hybrid DFT (HSE06) gives K2SnO2 [P-1] a calculated lowest direct bandgap of 2.22 eV.
DFT (r2SCAN) gives the (210) surface of Nb2Ge [Pnma] a meta-GGA (r2SCAN) adsorption energy for *F of -2.086 eV.
band alignment (HSE06, as a correction to r2SCAN+rVV10) predicts that a (100) slab of As2Se3 (arsenic triselenide) [Pnma] has a HSE06 driving force for photocatalytic H₂ evolution at pH 7 of -0.04 eV, a VBM offset below the O₂/H₂O redox level at pH 7 (HSE06) of -0.01 eV and a limiting overpotential available for splitting neutral water on the most stable crystal face at the HSE06 level of -0.04 eV.
DFT (r2SCAN) gives a neutral S monovacancy (V_S) in HgGeS [P21/m] (S-rich limit) an E_form of 1.73 eV.
DFT (r2SCAN) predicts that TlGaSe2 [I4/mcm] has a D_calc of 6.72 g/cc, a formation energy ΔEcp relative to the most competing phases of 11 meV atom⁻¹ and a cohesion energy of 3.17 eV per atom. In the lab, it shows a density of 6.72 g/cm³ (TlSe type, high-pressure form II, directly measured density).
r2SCAN+rVV10 gives MoIn31P32 [P-43m] a bulk modulus B0 of 71 GPa.
the study of adsorption in BEEF-vdW (on RPBE's structures) predicts that the (010) surface of La4ZnTe3 [Cmmm] has a Bayesian error estimate σ for the adsorption energy of hydrogen (BEEF-vdW) of 0.11 eV, a Bayesian error estimate σ for the adsorption energy of sulfur (BEEF-vdW) of 0.22 eV and a BEEF-vdW ensemble standard deviation of E_ads(H) − E_ads(S) of 0.18 eV.
hybrid DFT (HSE06) gives ordered Cd0.25Zn0.75Se [P-43m] a V/N of 24.5 Å³ per atom.
DFT (r2SCAN) gives TaIr2Zn [I4/mmm] a magnetic moment of 0.00 μB/atom.
DFT (r2SCAN) gives La5CuBi3 [P63/mcm] a D_calc of 8.07 g/cc, a formation energy ΔEcp relative to the most competing phases of 39 meV atom⁻¹, a cohesion energy of 4.27 eV per atom and an electronic DOS g(EF) of 0.77 per eV per atom.
r2SCAN+U predicts that Cr6O11 [P-1] has a magnetic moment of 0.82 μB/atom.
DFT (r2SCAN) predicts that a (110) slab of Ta3Mo [Immm] has an electron work function of 4.24 eV.
hybrid DFT (HSE06) gives ordered In0.5Ga0.5O [Pbca] a calculated band gap of 1.14 eV.
r2SCAN+rVV10 predicts that Sr2SeBr2 [P-3m1] has a magnetic moment of 0.00 μB/atom.
DFT (r2SCAN) predicts that a neutral N vacancy in ZrMoN2 [P63/mmc] has a net moment change per monovacancy (ΔM_vac) of 0.00 μB.
DFT (r2SCAN) predicts that Sc4AsSe4 [I4/m] has a bulk modulus B0 of 67 GPa.
G0W0 with spin-orbit coupling predicts that wurtz-stannite AgCd2GaS4 has a calculated band gap of 2.40 eV. Experimentally, it has a band gap of 2.28 eV (single crystal, 297 K, optical absorption edge).
r2SCAN+rVV10 predicts that Na2ZnCl2F2 [I4/mmm] has an E_form of -2.33 eV per atom.
DFT (r2SCAN) gives Sr6YSc(BO3)6 [R-3] an E_form of -3.19 eV per atom.
DFT (r2SCAN) predicts that a single calcium impurity atom in HfTaC2 [R-3m] has a ΔH_sol(Ca) of 0.46 eV, a ΔH_sol(Ca) at saturation of 0.94 eV and a volume change per Ca solute atom of 3.9 Å3.
DFT (r2SCAN) predicts that a (411) slab of Ho3Cu3Sb4 [I-43d] has an E_surf of 1.12 J/m^2.
hybrid DFT (HSE06) gives Cs24Cr7WO28 [P1] (remark: the magnetic order is undecided) a maximum atomic magnetic moment μ_max of 1.49 μB, a magnetic polarization J of 0.02 T and a magnetic energy difference ΔE = E_other − EFM (lowest-energy other order) of -28 meV per magnetic atom.
DFT (r2SCAN) gives a (110) slab of Zr4HO [I41md] an E_surf of 1.78 J/m^2.
r2SCAN+rVV10 predicts that ordered Bi2Te1.5Se1.5 [Cm] has a magnetic moment of 0.00 μB/atom.